Computed values

ZnMgTe2 (P3m1, trigonal) by revTPSS -> calculated largest eigenvalue gap in the neighborhood of the Fermi level 1.548 eV, calculated electronic gap between occupied and empty levels 1.548 eV
barium hexafluoroplumbate (R-3m, rhombohedral), neutral F vacancy (VF), biaxial ε∥ = +1.6% on (0001), 24 atoms/cell by HSE06@PBE -> calculated largest eigenvalue gap in the neighborhood of the Fermi level 2.770 eV, calculated electronic gap between occupied and empty levels 1.331 eV, total magnetic moment per cell 0.999 Bohr magnetons, maximum spin magnetic moment on a single atom 0.245 Bohr magnetons
PtHfS2Se2 (Pm, monoclinic) by rev-vdW-DF2 -> calculated largest eigenvalue gap in the neighborhood of the Fermi level 0.509 eV, calculated electronic gap between occupied and empty levels 0.509 eV
SnGe2Si3N8 (Pm, monoclinic), Al replacing Si (AlSi) (site 2 of 3), substituted fraction x = 1/9 by DFT (r2SCAN) -> calculated largest eigenvalue gap in the neighborhood of the Fermi level 2.824 eV, calculated electronic gap between occupied and empty levels 0.000 eV
GeSi2N4 (Cc, monoclinic), Ga replacing Ge (GaGe), substituted fraction x = 1/4 by GFN1-xTB (tight binding) -> calculated largest eigenvalue gap in the neighborhood of the Fermi level 3.473 eV, calculated electronic gap between occupied and empty levels 0.000 eV
rutile magnesium fluoride (P42/mnm, tetragonal), Au replacing Mg (AuMg), 1-in-8 doping, with +1.5% equibiaxial strain parallel to (001) by HSE06@PBE (remark: doubtful) -> calculated largest eigenvalue gap in the neighborhood of the Fermi level 2.580 eV; vs expt.: undoped MgF2 (P42/mnm): band gap = 12.4 eV (reflectance)
Zn3MgO4 (P3m1, trigonal) by HSE06@PBE -> calculated largest eigenvalue gap in the neighborhood of the Fermi level 3.015 eV, calculated electronic gap between occupied and empty levels 3.015 eV; vs expt.: Mg0.25Zn0.75O (alloy, wurtzite, P63mc): band gap = 3.8 eV (film, 300 K, optical absorption)
NbTaNa2O6 (R3, rhombohedral), neutral Ta interstitial (Ta_i), 40-atom supercell by HSE06@PBE -> calculated largest eigenvalue gap in the neighborhood of the Fermi level 3.393 eV, calculated electronic gap between occupied and empty levels 1.525 eV, total magnetic moment per cell 1 Bohr magnetons, maximum spin magnetic moment on a single atom 0.543 Bohr magnetons
W4Se5Te3 (P3m1, trigonal) by hybrid DFT (HSE06) -> calculated largest eigenvalue gap in the neighborhood of the Fermi level 0.932 eV, calculated electronic gap between occupied and empty levels 0.932 eV
SiGe (P-3m1, trigonal) by HSEsol -> calculated largest eigenvalue gap in the neighborhood of the Fermi level 0.825 eV, calculated electronic gap between occupied and empty levels 0.825 eV; vs expt.: Si0.5Ge0.5 (alloy, amorphous): optical gap = 1.43 eV (film, hydrogenated a-Si,Ge:H, about 50 at.% Ge, magnetron sputtered, Tauc plot)
Al2GaIn3P6 (P3m1, trigonal), neutral In vacancy (VIn) (site 1 of 3), 36-atom supercell by PBE0 (remark: doubtful) -> calculated largest eigenvalue gap in the neighborhood of the Fermi level 0.427 eV, total magnetic moment per cell 1 Bohr magnetons
Zn2MgO3 (Immm, orthorhombic), neutral Mg antisite on the Zn site (MgZn), 30-atom supercell by HSE06@PBE -> calculated largest eigenvalue gap in the neighborhood of the Fermi level 3.749 eV, calculated electronic gap between occupied and empty levels 3.749 eV; vs expt.: Zn2MgO3 (alloy, P63mc): band gap = 3.99 eV (film, optical transmission)
3C-silicon carbide (F-43m, cubic), neutral C vacancy (VC), 54-atom supercell by DFT (PBEsol) (remark: doubtful: the moment doesn't fit the electron count, so bands are partly filled on this k-mesh) -> calculated largest eigenvalue gap in the neighborhood of the Fermi level 1.269 eV, calculated electronic gap between occupied and empty levels 0.000 eV; vs expt.: undoped SiC (3C, F-43m): band gap = 2.2 eV (bulk)
ZnMg3S4 (P-6m2, hexagonal), Li replacing Zn (LiZn), substituted fraction x = 1/4 by DFT (PBE) (remark: doubtful: the moment doesn't fit the electron count, so bands are partly filled on this k-mesh) -> calculated largest eigenvalue gap in the neighborhood of the Fermi level 2.103 eV, calculated electronic gap between occupied and empty levels 0.000 eV
hexagonal mercuric oxide (P3121, trigonal) by r2SCAN+rVV10 -> calculated largest eigenvalue gap in the neighborhood of the Fermi level 1.395 eV, calculated electronic gap between occupied and empty levels 1.395 eV; vs expt.: HgO (montroydite, Pnma): band gap = 1.9 eV
SnMg2S3 (Immm, orthorhombic), neutral Sn vacancy (VSn), 30-atom supercell by hybrid DFT (HSE06) -> calculated largest eigenvalue gap in the neighborhood of the Fermi level 1.470 eV, calculated electronic gap between occupied and empty levels 0.397 eV
GaCu2ScO4 (P-3m1, trigonal), neutral Sc antisite on the Cu site (ScCu), 32-atom supercell by hybrid DFT (HSE06) -> calculated largest eigenvalue gap in the neighborhood of the Fermi level 1.748 eV, calculated electronic gap between occupied and empty levels 0.750 eV
tuite (Ca3P2O8), Si replacing P (SiP), 12.5% Si-doped by PW91 -> calculated largest eigenvalue gap in the neighborhood of the Fermi level 5.516 eV, calculated electronic gap between occupied and empty levels 0.000 eV
chalcopyrite silver indium telluride, neutral Te antisite on the In site (TeIn), 32-atom supercell by AM05 -> calculated largest eigenvalue gap in the neighborhood of the Fermi level 0.287 eV, calculated electronic gap between occupied and empty levels 0.000 eV; vs expt.: undoped AgInTe2 (I-42d): band gap = 0.96 eV
ZrGe3Si2N8 (Imm2, orthorhombic), Sn replacing Ge (SnGe) (6-fold site), substituted fraction x = 1/6 by HSE06@PBE -> calculated largest eigenvalue gap in the neighborhood of the Fermi level 2.697 eV, calculated electronic gap between occupied and empty levels 2.697 eV
cesium silver indium bromide (I4/mmm, tetragonal) by PBE+D3(BJ) -> calculated largest eigenvalue gap in the neighborhood of the Fermi level 0.414 eV, calculated electronic gap between occupied and empty levels 0.228 eV; vs expt.: Cs2AgInBr6 (Fm-3m): optical gap = 2.36 eV (powder, diffuse reflectance)
SnGe3Si2N8 (C2, monoclinic), neutral Sn interstitial (Sn_i), 28-atom supercell by DFT (PBEsol) -> calculated largest eigenvalue gap in the neighborhood of the Fermi level 0.221 eV
Cd2HgZn2S5 (R3m) by PBE0 -> calculated largest eigenvalue gap in the neighborhood of the Fermi level 2.372 eV, calculated electronic gap between occupied and empty levels 2.372 eV
ZrHf2S2Se4 (P3m1, trigonal) by PBE+D3(BJ) -> calculated largest eigenvalue gap in the neighborhood of the Fermi level 0.222 eV, calculated electronic gap between occupied and empty levels 0.222 eV